{"compound": "Fe5Al3", "space_group": "Im-3m", "method": "HSEsol", "DOS near E_F (about ±0.2 eV) [states/eV per atom]": 0.231, "spin polarisation near the Fermi level [%]": 0.18, "largest local spin magnetic moment μ_spin [μB]": 2.997}
{"compound": "HfTa2N", "space_group": "Cmc2_1, no. 36", "method": "OFR2", "remark": "doubtful: it includes the strain energy of another functional's geometry", "formation energy per atom [eV/atom]": -0.83}
{"compound": "VNi3Si2", "space_group": "P-6m2", "method": "DFT (PBEsol)", "calculated band gap [eV]": 0.00}
{"compound": "Al2Cu", "space_group": "I4/mmm, no. 139", "method": "DFT (r2SCAN)", "mean atomic volume [A^3/atom]": 14.2, "experiment": "Al2Cu (I4/mcm): volume 14.96 Å³/atom (diffraction)"}
{"compound": "ZrCrSb", "space_group": "Pnma", "method": "hybrid DFT (HSE06)", "largest local spin magnetic moment μ_spin [μB]": 3.774}
{"compound": "AgPt7", "space_group": "R-3m, no. 166", "system": "under 2.5 GPa", "method": "DFT (r2SCAN)", "change in cell volume [%]": -0.998}
{"compound": "Pt2Ni3Si4", "space_group": "P3m1, no. 156", "method": "hybrid DFT (HSE06)", "remark": "doubtful: it relaxed to a cell whose proportions differ from the given one's by over 8%", "calculated band gap [eV]": 0.00}
{"compound": "NiMoO3", "space_group": "R-3", "method": "DFT (PBEsol)", "mean atomic volume [A^3/atom]": 9.9}